A neutral gallium monovacancy (site 3 of 3) in monoclinic AlGa3InAs5 [Cm] (30-atom simulation cell) was studied in GGA-PBE (remark: doubtful), where its net spin moment of the cell equals 0.996 μB. The (10-11) face of rhombohedral Al3Cu2 [R-3m] (9.8 Å slab) was studied in r²SCAN (remark: doubtful: it includes the strain energy of another functional's geometry), where its surface energy equals 1.2 J/m². Within GGA-PBE, the (11-20) face of 2H-copper gallium oxide (4.5 Å slab) is found to have a mean distance to the nearest neighbour of 1.853 Å, a distance between the film's outermost nuclei of 3.107 Å and a shortest distance between two atoms of 1.834 Å. The (010) surface of TiNb2N3 [Cmcm] (7.6 Å film) was studied in GGA-PBEsol, where its work function equals 3.8 eV. Within LDA, CsCl-type RbBr [Pm-3m] is found to have a volume of 31 Å³ per atom. When RbBr (Fm-3m) is measured, the volume is 40.65 Å³/atom (diffraction). Within LDA, rhombohedral Al6O [R-3m] is found to have a theoretical gap between filled and empty levels of 0.000 eV. Within PET-MAD-S 1.6 (machine-learned potential), monoclinic Zn4S2SeTe [Pm] is found to have a volume of 23 Å³ per atom. Within HSE06@PBE, a neutral iodine-on-silver antisite defect in orthorhombic Ag2CsI3 [Cmcm] (24-atom simulation cell) is found to have a theoretical widest gap near the Fermi level of 2.312 eV and a theoretical gap between filled and empty levels of 2.312 eV. Within PBE0@PBE, a 2D sheet of monoclinic In2Sb2S3Te3 [Cm] (2-layer stack) is found to have a theoretical smallest direct gap of 1.159 eV. The (100) face of orthorhombic Si3C2Ge [Imm2] (8.1 Å slab) was studied in GGA-PBE, where its ionization potential equals 5.1 eV. Within PBE+D3(BJ), a 2D sheet of trigonal WSSe [P-3m1] (4-layer stack) is found to have an ionization potential of 4.4 eV. Within r²SCAN, a neutral barium monovacancy (6-fold site) in rhombohedral Ba3Mn2O8 (barium manganate(V)) [R-3m] (26-atom simulation cell) is found to have a mean outward shift of the defect site's first shell of neighbours of 0.104 Å and a largest shift of a host atom of 0.153 Å. The (010) surface of PtGe2 [Pnnm] (6.2 Å film) was studied in GGA-PBE, where its density of states within about 0.2 eV of the Fermi level equals 0.519 states/eV per atom. CoCu [P4/mmm] was studied in WC (remark: doubtful: it includes the strain energy of another functional's geometry), where its energy of mixing from Cu and Co in the Fm-3m structure equals 177.7 meV/atom. Within rev-vdW-DF2, monoclinic NbCrS2Se2 [P2/m] is found to have a lattice constant a of 5.791 Å, a lattice constant b of 3.399 Å, a lattice constant c of 5.958 Å, a density of 5.198 g/cm³, a mean distance to the nearest neighbour of 2.430 Å and a β of the conventional cell of 91.04 °. Within GGA-PBEsol, the (11-20) face of trigonal Ga2NP [P3m1] (5.3 Å slab) is found to have an ionization potential of 5.4 eV.